B2 MgSc (Pm-3m), -2% uniaxial strain along [110] / PET-MAD-S 1.6 (machine-learned potential) (remark: without LO-TO splitting) / top zone-centre optical mode 283 cm^-1
LaHgAl3 (I4mm) / PBE / formation energy per atom -0.40 eV per atom
Cs2Zn3N2Te (P6/mmm) / MACE-MPA-0 (machine-learned potential) / volume per atom 30.2 Å3/atom
wurtzite magnesium telluride (P63mc) / optB88-vdW (remark: without LO-TO splitting) / top zone-centre optical mode 260 cm^-1
Y2Al3BN6 (Cm), on the lattice of In2Al3BN6 / GLLB-SC (remark: doubtful) / electron effective mass 0.64 m₀
Ga2PAs (P-4m2) / r2SCAN / bulk modulus B0 80 GPa
rock-salt GeS (Fm-3m) / PBE / volume per atom 20.0 Å3/atom; vs observed: GeS (Pnma): volume = 20.48 Å³/atom (diffraction)
InGa3Al2N6 (Cm) / PBE / directionally averaged hole effective mass (harmonic mean) 0.590 m₀
VSnTe4 (P3m1), spins alternating (10-10) planes / LDA / density of states within about 0.4 eV of the Fermi energy 0.831 states/eV per atom / maximum spin magnetic moment on a single atom 1.613 μ_B
NbW2S6, freestanding sheet, +1.2% uniaxial strain along a shortest lattice vector / PBE / work function Φ 5.84 eV
In2Sn2O7 (Fd-3m), at 6 GPa / PBEsol / directionally averaged hole effective mass (harmonic mean) 0.878 m₀
hafnium(IV) telluride (HfTe2), freestanding sheet / MACE-MPA-0 (machine-learned potential) / mean in-plane stiffness (2D Young's modulus) 46.62 N/m
Pb5C4Ge (R3m) / MACE-MPA-0 (machine-learned potential) / elastic stiffness coefficient c44 14.19 GPa
ScInN2 (C2/m) / r2SCAN+rVV10 / theoretical minimum direct energy gap 1.615 eV
Ti2V2Si3Ge (Pm), +2% uniaxial strain along [010] / revPBE / density of states within about 0.2 eV of the Fermi energy 0.720 states/eV per atom
WPI (P-6m2) / LDA / density of states within about 0.2 eV of the Fermi energy 0.530 states/eV per atom